compound	space group	case	functional	remark	result	experimental value
NaCl-type CsF	-	-	PET-OMAD-S (machine-learned potential)	without LO-TO splitting	maximum zone-center phonon frequency (no LO-TO splitting) 112 cm⁻¹	CsF (Fm-3m): highest zone-centre phonon = 127 cm⁻¹ (film, far-infrared transmission)
ordered Ga0.25Al0.75As	R3m, rhombohedral	-	GFN1-xTB (tight binding)	-	cell volume per atom 22.3 Å³/atom	-
NiSi2	Fm-3m	+1.5% shear strain between [001] and [110]	LDA	-	electronic density of states near the Fermi level (within about 0.2 eV) 0.295 states/eV per atom; ⟨vF⟩ 6.673 10⁵ m/s	-
B1 CaSe	-	-1% equibiaxial strain in (001)	GGA-PBEsol	-	calculated minimum direct band gap 2.783 eV	unstrained CaSe (Fm-3m): smallest direct gap = 4.9 eV (at an unstated temperature)
PbAs2O6	P-31m, trigonal	-	GGA-PBEsol	-	ΔEf -1.38 eV/atom	-
zirconium ruthenium boride Zr2RuB	P63/mmc, hexagonal	-	GGA-PBEsol	-	cell volume per atom 16.0 Å³/atom	-
Hf2Au intermetallic	I4/mmm, tetragonal	-	PET-MAD-S 1.6 (machine-learned potential)	-	cell volume per atom 20.3 Å³/atom	volume = 20.19 Å³/atom (diffraction)
orthorhombic FeS2	-	external pressure of 5 GPa	GGA-PBEsol	-	d_max from Fe to its first coordination shell 2.194 Å; volumetric strain -2.668 %	-
B3 ZnO	-	+2% strain along the [001] axis, no transverse cell relaxation	GGA-PBEsol	-	nearest-neighbor distance averaged over all atoms 1.984 Å; minimum first-shell distance around Zn 1.984 Å; d_max from Zn to its first coordination shell 1.984 Å	-
Pb3STe2	P-3m1, trigonal	-	revTPSS	-	ΔEf -0.44 eV/atom	-
magnesite (MgCO3)	-	+0.5% equibiaxial strain in (0001)	TPSS	-	electron effective mass 1.19 m₀	-
ZnPt	P-6m2	on the lattice of LiPt	BLYP	-	ρλ figure of merit for basal-plane transport 7.724 10⁻¹⁶ Ω m²; out-of-plane (c-axis) ρλ product 7.316 10⁻¹⁶ Ω m²	-
2H-AlN	-	-2.25% equibiaxial strain in (0001)	MEAM (force field)	-	strain energy Es 12.54 meV/atom; avg. in-plane stress (+ = tension) -8.837 GPa	-
TiNb2 intermetallic	P-3m1, trigonal	-	LDA	-	cell volume per atom 16.9 Å³/atom	-
CaCu5 intermetallic	P6/mmm, hexagonal	lattice parameters set to CaPd5 values	GGA-PBEsol	-	electron-phonon resistivity at 300 K 10.5 μΩ cm	-
rock-salt SnSb	-	-	GGA-PBEsol	-	cell volume per atom 28.2 Å³/atom	volume = 28.79 Å³/atom (diffraction)
RhIrAgCu intermetallic	P3m1, trigonal	-	r²SCAN	-	θD from elastic constants 323.4 K	-
fcc Zr	-	-	GGA-PBE	-	cell volume per atom 23.2 Å³/atom	Zr (Im-3m): volume = 23.72 Å³/atom (diffraction)
LiRuGa2 intermetallic	Fm-3m, cubic	-	revTPSS	-	electronic density of states near the Fermi level (within about 0.2 eV) 0.414 states/eV per atom; ⟨vF⟩ 7.126 10⁵ m/s	-
normal spinel SnMg2O4	-	-	PET-OMAD-S (machine-learned potential)	-	cell volume per atom 11.3 Å³/atom	-
ordered Hf0.25Zr0.75N	P4/mmm, tetragonal	-	r²SCAN	without LO-TO splitting	maximum zone-center phonon frequency (no LO-TO splitting) 516 cm⁻¹	-
sodium nitride NaN3	R-3m, rhombohedral	+0.8% equibiaxial strain in (0001)	PET-OMAD-S (machine-learned potential)	-	cell volume per atom 14.8 Å³/atom	-
NaCl-type NaBr	-	-	GGA-PBE	-	polycrystalline shear modulus in the Voigt-Reuss-Hill approximation 11.35 GPa; Hill Young's modulus EH 28.56 GPa; C11 39.22 GPa; C12 9.91 GPa; C44 9.56 GPa	shear modulus = 11.6 GPa, Young's modulus = 28 GPa (cubic, 293 K, polycrystal average from single-crystal data), C11 = 39.7 GPa (300 K), C12 = 9.7 GPa (rock-salt, single crystal, 293 K), C44 = 9.9 GPa (NaCl structure, single crystal, 298 K, adiabatic, ultrasonic)
ScAu	Pm-3m	-	GGA-PBEsol	-	electronic density of states near the Fermi level (within about 0.4 eV) 0.850 states/eV per atom; polycrystalline shear modulus in the Voigt-Reuss-Hill approximation 39.77 GPa; Hill Young's modulus EH 107.2 GPa; C11 148.7 GPa; C12 101.5 GPa; C44 56.43 GPa	-
GaAlAs2	P3m1	+2.4% uniaxial strain along [0001]	PET-OMAD-S (machine-learned potential)	-	cell volume per atom 23.2 Å³/atom	-
HfTiCAs	P4/mmm, tetragonal	-	GGA-PBE	-	cell volume per atom 15.5 Å³/atom	-
zinc-blende ZnTe	-	+3% axial strain in the [111] direction	PBE+D3	-	cell volume per atom 28.9 Å³/atom	unstrained ZnTe (F-43m): volume = 28.22 Å³/atom (diffraction)
KO3Br	R3m, rhombohedral	+1.2% equibiaxial strain in (0001)	r²SCAN	-	calculated energy band gap 4.12 eV	-
yttrium gold germanide YAuGe	P63mc, hexagonal	-	GGA-PBE	doubtful	electronic density of states near the Fermi level (within about 0.2 eV) 0.147 states/eV per atom	-
AlB2-type VB2	P6/mmm, hexagonal	+1.5% axial strain in the [11-20] direction	GGA-PBEsol	-	lowest q = 0 optical phonon frequency ν_opt (minus sign if imaginary) 469.2 cm⁻¹; λ 0.315; electronic MFP λe (T = 300 K) 9.676 nm	-
L12 Al3Sc	-	-	GGA-PBEsol	-	electronic MFP λe (T = 300 K) 22.21 nm	-
cubic BiK3	-	external pressure of 1 GPa	GGA-PBEsol	without LO-TO splitting	maximum zone-center phonon frequency (no LO-TO splitting) 120 cm⁻¹	-